First-principles data

## tetragonal PbCdCuAgSe4 (I-4, no. 82)
PBEsol results
mean atomic volume: 26.3 Å³ per atom

## hexagonal ZnCu3 (P6_3/mmc, no. 194)
r²SCAN+SOC results
mean atomic volume: 11.9 Å³ per atom

## tetragonal GaCuNiPd (I-4m2, no. 119)
PBEsol results
mean atomic volume: 12.4 Å³ per atom

## rhombohedral tungsten(IV) oxide (R3m, no. 160)
LDA results
mean atomic volume: 11.0 Å³ per atom
expt.: WO2 (P21/c): volume = 11.09 Å³/atom (diffraction)

## tetragonal Sr2Cs2PAs (P4mm, no. 99)
PBEsol results
mean atomic volume: 38.7 Å³ per atom

## CdI2-type VI2 (P-3m1), +1.5% uniaxial strain along [1-100]
rVV10 results
mean atomic volume: 32.5 Å³ per atom

## cubic AlCo4Nb (F-43m, no. 216), +0.75% axial strain in the [001] direction
PBEsol results
mean atomic volume: 11.8 Å³ per atom

## orthorhombic Ti3SeS (Cmcm, no. 63)
PBEsol results
mean atomic volume: 17.2 Å³ per atom

## monoclinic CdZnSSe (Cm, no. 8), at p = 1.5 GPa
PET-OMat-S+D3(BJ) (machine-learned potential) results
mean atomic volume: 23.3 Å³ per atom

## YNiCdSi2 (I-4m2)
mBEEF results
mean atomic volume: 17.1 Å³ per atom

## KAgPbF6 (P312)
BEEF-vdW results
mean atomic volume: 20.2 Å³ per atom

## cubic CdFeCs2C6N6 (Fm-3m, no. 225), at p = 8 GPa
LAK results
mean atomic volume: 17.6 Å³ per atom